Calculated properties

Compound & Space group & Theory & Remark & Result & experimental value \\
\hline
Zn2AlSbSO5 & #1 & r2SCAN meta-GGA & without LO-TO splitting & highest phonon wavenumber at q = 0 (without LO–TO splitting) 702 1/cm & - \\
Al7As2Sb5 & #160 & PET-OMAD-S+D3(BJ) (machine-learned potential) & without LO-TO splitting & highest phonon wavenumber at q = 0 (without LO–TO splitting) 361 1/cm & - \\
zinc oxide & - & rigid-ion Morse (force field) & - & volume 11.6 Å^3/atom & volume 11.90 Å³/atom (293 K, diffraction) \\
lithium zinc phosphide & #186 & PET-OMat-S (machine-learned potential) & - & lowest zone-center optical phonon frequency (negative if imaginary) 107.7 1/cm; lattice thermal conductivity (κxx + κyy + κzz)/3 at 300 K 4.122 W/m-K; κph(300 K) perpendicular to the c axis 4.011 W/m-K; c-axis lattice thermal conductivity at 300 K 4.345 W/m-K; κl,avg (300 K, no isotope scattering) 4.177 W/m-K & - \\